First-principles data

formula & symmetry & case & method & remark & formation enthalpy [eV per atom] & expt. \\
\hline
Cu₂ZnCl₄ & I-42m, no. 121 & - & HSE06 & - & -0.9 & - \\
UNiSn₂ & P4/nmm, no. 129 & - & HSE06 & not the ground state; doubtful: it includes the strain energy of another functional's geometry & -0.4 & - \\
Ca₃AsClBr₂ & P4/mmm, no. 123 & - & LDA & doubtful: it includes the strain energy of another functional's geometry & -2.1 & - \\
BiInTe₃ & R3m, no. 160 & - & PET-OMAD-S (machine-learned potential) & - & 0.0 & - \\
V₃Cr₅ & Cmmm, no. 65 & - & PET-OMat-S (machine-learned potential) & - & -0.1 & - \\
TaTiRh₂ & P4/mmm, no. 123 & - & LAK & doubtful: it includes the strain energy of another functional's geometry & -0.5 & - \\
V6C3O & R3 & - & vdW-DF-C09 & doubtful: it includes the strain energy of another functional's geometry & -0.9 & - \\
In₂GaP₃ & P-4m2, no. 115 & - & vdW-DF3-opt2 & - & -0.2 & - \\
YbSb₂O₄I & P4/mmm, no. 123 & - & PBEsol & - & -1.9 & - \\
In₂B₂NAs₃ & Amm2, no. 38 & - & vdW-DF3-opt1 & - & 0.2 & - \\
InGaSb₂ & P4/mmm, no. 123 & - & LDA & - & 0.0 & - \\
Pb₃SnS₄ & C2/m, no. 12 & C2/m atomic arrangement with 46% mixed pairs & SOGGA & - & -0.5 & - \\
Ni₂CuAl & P4/mmm, no. 123 & - & r2SCAN & - & -0.4 & Ni2CuAl (alloy, Pm-3m): formation enthalpy = -155.6 kJ/mol, or -0.4032 eV/atom (high-temperature direct reaction calorimetry) \\
Ag₃BiGa₂Se₆ & I-4, no. 82 & - & PBEsol & - & -0.3 & - \\
BaZnIn₆ & P4/mmm, no. 123 & - & PBEsol & - & -0.2 & - \\
Sc₂O & I4₁/amd, no. 141 & - & HSE06 & doubtful: it includes the strain energy of another functional's geometry & -2.1 & - \\